When Cr3Au5 in Cmmm is calculated with BLYP (remark: not the ground state), the density of states N(E) averaged over approximately E_F ± 0.4 eV is 0.834 states/eV per atom, the spin polarisation near the Fermi level is 43.94 % and the maximum local spin moment is 3.746 Bohr magnetons.

In the lab, undoped In2O3 (corundum (α), R-3c) shows an optical gap of 3.7 eV. When H replacing O in corundum-type indium(III) oxide (on 1 of 24 sublattice sites) is calculated with HSE, the calculated largest E_g near the Fermi energy is 2.857 eV and the calculated gap between the highest occupied and lowest unoccupied levels is 0.000 eV.

When Nb2CrB2 in P4/mbm is calculated with OFR2, the average volume per atom is 11.3 Å^3/atom.

In experiments on CdGeAs2 (I-42d), the band gap is 0.57 eV. When chalcopyrite cadmium germanium arsenide is calculated with HSE, the calculated largest E_g near the Fermi energy is 0.439 eV and the calculated gap between the highest occupied and lowest unoccupied levels is 0.439 eV.

We ran GW (G₀W₀@r2SCAN) on Fe replacing Ga in hexagonal YGaO3 in P63cm, no. 185 (on 1 of 6 sublattice sites) and found that its calculated gap between the highest occupied and lowest unoccupied levels is 3.649 eV.

When In4SiGeS10 in P1 is calculated with HSE, the calculated energy gap is 2.83 eV.

When GaAlSb2 in I-42d is calculated with r²SCAN, the a-axis length is 6.156 angstrom and the unit cell dimension c is 12.31 angstrom.

We ran DFT-LDA on InGaS2 in I4/mcm, no. 140 (remark: doubtful: it includes the strain energy of another functional's geometry) and found that its E_form is -0.58 eV atom⁻¹.

We ran HSE03 on Sc3Mn2PdGe3 in Amm2, no. 38 (remark: not the ground state) and found that its net magnetic moment μ is 0.88 Bohr magnetons per atom.

We ran HSE on Pb substituting for Ta (next to 4 N and 2 O) in TaNO in C2/m (1 in 16) and found that its a-axis length is 13.17 angstrom, its b is 3.843 angstrom, its unit cell dimension c is 6.761 angstrom, its ⟨d⟩ from the doped site to its 6 NNs is 2.262 angstrom and its ΔV/V (per-atom volumes) is 1.681 %.

We ran PET-OMAD-S (machine-learned potential) on the (101) surface of TaMo3 in P4/nmm (9.2 Å film) and found that its surface formation energy is 3.45 J/m2.

When CoNiAuAgSn4 in Cm, no. 8 is calculated with HSE, the density of states N(E) averaged over approximately E_F ± 0.4 eV is 0.385 states/eV per atom and the energy of mixing ΔE_mix (reference states: Ni2AuAgSn4 and Co2AuAgSn4, both in space group C2/m) is 1.039 meV per atom.

We ran r²SCAN on the (100) surface of Ta5Mo in C2/m (9.8 Å film) and found that its surface formation energy is 2.79 J/m2.

We ran r²SCAN on MoIr2Co in Ama2, no. 40 and found that its density of states N(E) averaged over approximately E_F ± 0.4 eV is 0.783 states/eV per atom.

When the (001) surface of NiSbO2 in C2221 (9.8 Å film) is calculated with r²SCAN, the net magnetic moment μ is 0.25 Bohr magnetons per atom.

We ran r²SCAN on O substituting for F in ZnReF6 in R-3 (16.7% O) and found that its calculated largest E_g near the Fermi energy is 1.999 eV and its calculated gap between the highest occupied and lowest unoccupied levels is 0.437 eV.

When Mg5Ag4Cu(101) in P4/mmm, no. 123 (12.6-Å-thick slab) is calculated with r²SCAN, the calculated energy gap is 0.00 eV.

When a thin (0001)-oriented layer of Cr3N2 (about 7 Å thick, with phosphorus in place of the outermost nitrogen) is calculated with TM, the density of states N(E) averaged over approximately E_F ± 0.2 eV is 1.105 states/eV per atom.

We ran PET-OMAD-S (machine-learned potential) on Zr4VMo5Ir2 in Amm2 and found that its bulk modulus B_0 is 190 GPa.

When the (010) surface of PbTe2 in Pnnm (11.8 Å film) is calculated with MACE-MPA-0 (machine-learned potential), the surface formation energy is 0.13 J/m2.

We ran HSE on a thin (100)-oriented layer of Ag2Sn (about 7 Å thick, with indium in place of the outermost tin) (remark: doubtful) and found that its electron work function is 3.90 eV.

We ran GGA-PBEsol on potassium uranate(001) in I4/mmm, no. 139 (13.2-Å-thick slab) and found that its calculated direct gap E_g,dir is 2.068 eV.

We ran r2SCAN+SOC on HfZr3C4 in R-3m and found that its density of states N(E) averaged over approximately E_F ± 0.4 eV is 0.135 states/eV per atom.

When Mo3Co3Al2 in R32, no. 155 is calculated with DFT-LDA, the density of states N(E) averaged over approximately E_F ± 0.4 eV is 0.905 states/eV per atom.

When CaPdIn2(001) in Cmcm, no. 63 (7.7-Å-thick slab) is calculated with r²SCAN, the electron work function is 3.91 eV.

We ran DFT-LDA on Fe6NiPt in P4/mmm, no. 123 and found that its net magnetic moment μ is 2.10 Bohr magnetons per atom.

We ran HSE on a thin (001)-oriented layer of ScGaAl (thickness: approx. 8 Å, indexing: ordered cell) and found that its calculated energy gap is 0.00 eV.

We ran GGA-PBEsol on Y3C(11-20) in R-3m, no. 166 (7.1-Å-thick slab) and found that its density of states N(E) averaged over approximately E_F ± 0.2 eV is 0.976 states/eV per atom.

We ran HSE on O replacing F in Rb2NbF6 in P-3m1, no. 164 (on 1 of 18 sublattice sites) (remark: doubtful: the cell isn't fully relaxed) and found that its substitution energy is -1.47 eV.

When ScCo2BSi in I4mm, no. 107 is calculated with PET-OMat-S (machine-learned potential), the average volume per atom is 11.8 Å^3/atom.

We ran DD-RSH-CAM on Sn replacing Pb (site 4 of 4) in Pb8S7Se in Cmmm, no. 65 (with 12.5% tin) and found that its calculated largest E_g near the Fermi energy is 0.351 eV and its calculated gap between the highest occupied and lowest unoccupied levels is 0.351 eV.

We ran GW (G₀W₀@r2SCAN) on ScAlTa2O8 in P2/m and found that its calculated largest E_g near the Fermi energy is 4.046 eV and its calculated gap between the highest occupied and lowest unoccupied levels is 4.046 eV.